Lattice constant c, by material and method

LaPd2Ge2 (I4/mmm)
- lab: 10.063 Å (CeAl2Ga2 type)
- calculated, PBEsol: 10.08 Å
- calculated, PBE: 10.2 Å
- calculated, r²SCAN: 10.12 Å

K4HgAs2 (R-3m)
- lab: 27.696 Å (diffraction)
- calculated, PBEsol: 27.71 Å

Na3AuO2 (P42/mnm)
- lab: 4.578 Å (diffraction)
- calculated, HSE06: 4.574 Å

CeIrIn5 (P4/mmm)
- lab: 7.501 Å (tetragonal)
- lab: 7.5 Å (HoCoGa5 type)
- lab: 7.515 Å (powder X-ray diffraction)
- calculated, PBEsol: 7.4 Å